GW (G0W0 from PBE) gives vacancy-ordered double perovskite cesium hexachloropalladate(IV) a theoretical band gap of 3.90 eV.
Experimentally, GaAlO3 (alloy, R-3c) has a band gap of 6.45 eV (film, XPS energy-loss onset). PBEsol gives rhombohedral GaAlO₃ (gallium aluminum oxide) (R3c) (uniaxial [0001] strain of -2%) a theoretical band gap of 3.73 eV.
RPBE predicts that trigonal GaAlAsSb (P3m1) has a theoretical band gap of 0.30 eV.
GLLB-SC gives monoclinic Na₂H₂SbCl (Pm) a theoretical band gap of 1.51 eV.